Ag3NbTe4 (P-43m) by r2SCAN+rVV10 → volume 31.9 Å³ per atom
BaCuF4 (I4/mcm) by DFT (r2SCAN) → volume 16.4 Å³ per atom [expt.: BaCuF4 (Cmc21): volume = 14.46 Å³/atom (diffraction)]
Ta3Pd (Pm-3n) by DFT (r2SCAN) → formation energy -0.17 eV per atom
Ac2InTe (Cmcm) by hybrid DFT (HSE06) → calculated band gap 0.00 eV
PmCd2Sn (P4/mmm) by DFT (r2SCAN) → bulk modulus 62 GPa
Cd11Zn4AuTe16 (I-42m) by r2SCAN+rVV10 → density 5.96 g/cm³, energy above competing phases 34 meV/atom, cohesive energy 2.50 eV/atom, states at Fermi level 0.23 per eV per atom
Ni9Pt2Sb (P-3m1), neutral Pt vacancy by DFT (r2SCAN) → change of the net moment by a vacancy -0.27 μB
Ce3Au2Sb3 (P63/mmc) by DFT (r2SCAN) → net magnetic moment 0.13 μB per atom
Ba2CuScO4 (P4/mmm) by r2SCAN+rVV10 → shear modulus 39 GPa, Young's modulus 104 GPa
Zr2Cu2Si3(113) slab (P4/nmm) by DFT (r2SCAN) → surface energy 1.79 J/m²
chalcopyrite LiAlTe2 by DD-RSH-CAM with spin-orbit coupling → calculated band gap 3.31 eV
YCoB5O10 (P2_1/c) by r2SCAN+U → volume 8.9 Å³ per atom [expt.: volume = 8.93 Å³/atom (diffraction)]
TiFeCo4Si2 (P4/mmm) by DFT (r2SCAN) → formation energy -0.54 eV per atom
Nb2SbO6F (Imma) by G0W0@r2SCAN → calculated band gap by G0W0 3.20 eV
Hg2ZnSe2S (Cmc2_1) by the study of doping limits (r2SCAN+rVV10, against HSE06's band edges) → n-type doping limit below the conduction-band bottom -0.55 eV
Mg2SnF6 (P-31m) by hybrid DFT (HSE06) → calculated band gap 5.60 eV